crystal; symmetry; system; functional; remark; result; experiment
ThPb; Pm-3m; -; DFT-PBEsol; doubtful; mean Fermi velocity 3.263 10⁵ m/s; -
ScIn3O6; R-3; -; DFT-PBE; -; energy relative to the R3 order -6.273 meV/atom; -
HfO6Sr2Zr; P4/mmm; pressure: 10 GPa; HSE06@PBE; -; theoretical smallest direct gap 5.724 eV; -
rock-salt zinc telluride; Fm-3m; fixed MnTe cell; DFT (LDA); without LO-TO splitting; highest zone-center phonon 97 cm-1; unstrained ZnTe (F-43m): highest zone-centre phonon = 176.8 cm⁻¹ (inelastic neutron scattering at room temperature)
Rb3CrBr6; I4/mmm; at 2 GPa; MACE-MPA-0 (machine-learned potential); -; volume 37.3 Å³/atom; -
Na2Pt; P63/mmc; +1% biaxial strain in the (10-10) plane; DFT-PBE; -; volume 21.9 Å³/atom; -
Bi2I2MnP2; R-3m; -; DFT-PBE; doubtful; "density of states within about 0.2 eV of the Fermi level 0.113 states/eV per atom; spin polarisation near the Fermi level -9.69 %"; -
AlGa4P5; Imm2; -1% (010) biaxial strain; DFT-PBE; -; theoretical smallest direct gap 1.617 eV; -
CdLi2Pb; Fm-3m; -; DFT-PBE; -; "density of states within about 0.2 eV of the Fermi level 0.341 states/eV per atom; mean Fermi velocity 10.40 10⁵ m/s; shear modulus (Hill average) 16.52 GPa; Young's modulus (Hill average) 42.56 GPa; elastic constant C11 41.83 GPa; elastic constant C12 29.22 GPa"; -
rock-salt lithium hydride; -; +2% biaxial strain parallel to (001), zero out-of-plane strain; rev-vdW-DF2; -; theoretical smallest direct gap 3.105 eV; -
B2NP; P3m1; -; PET-OMat-S (machine-learned potential); without LO-TO splitting; highest zone-center phonon 960 cm-1; -
Na2Si2O5; P4/mmm; +0.5% biaxial strain in the (100) plane; DFT (LDA); -; "energy relative to the unstrained cell -0.364 meV/atom; mean in-plane stress, positive in tension -1.538 GPa"; -
Si9Sn5; R3m; -1.2% axial strain in the [11-20] direction; DFT-PBE; -; "density of states within about 0.4 eV of the Fermi level 0.072 states/eV per atom; energy relative to the unstrained cell 1.191 meV/atom; uniaxial stress, positive in tension -1.212 GPa"; -
GeSi5; P3m1; -; GW (G0W0@PBEsol); -; theoretical smallest direct gap 1.911 eV; -
PdSb; P63/mmc; started as wurtzite; DFT-r2SCAN; -; volume 24.6 Å³/atom; -
HgMg3S2Se2; Cmm2; -; DFT-PBEsol; -; electron effective mass 0.16 m_e; -
AlGa2In3P6; P31m; +2% (0001) biaxial strain; r2SCAN+D3(BJ); doubtful; static dielectric constant 11.6; -
Nb2O10PTa; Pm; -; MACE-MPA-0 (machine-learned potential); -; volume 13.7 Å³/atom; -
GeTe2Zn; P4/mmm; -; DFT-r2SCAN; -; "density of states within about 0.2 eV of the Fermi level 0.207 states/eV per atom; mean Fermi velocity 6.280 10⁵ m/s"; -
Br2ClCsPb; P4/mmm; +0.8% (100) biaxial strain; DFT-PBE; -; theoretical smallest direct gap 1.750 eV; unstrained Br2ClCsPb (alloy, Pnma): band gap = 2.59 eV
SrYCoO4; Cmmm; Amm2 order with 67% unlike pairs; DFT-PBEsol; doubtful; "density of states within about 0.4 eV of the Fermi level 0.357 states/eV per atom; spin polarisation near the Fermi level -15.98 %"; -
triiron silicide; P63/mmc; -; optB86b-vdW; doubtful: it includes the strain energy of another functional's geometry; formation energy -0.25 eV/atom; Fe3Si (Fm-3m): formation enthalpy = -93.8 kJ/mol (298 K)
Ga4S3Se5Tl4; P3m1; +2% (0001) biaxial strain; WC; -; theoretical band gap 0.00 eV; -
PdNiAg2; Pmmm; +0.8% biaxial strain in the (010) plane; RPBE; -; volume 16.1 Å³/atom; -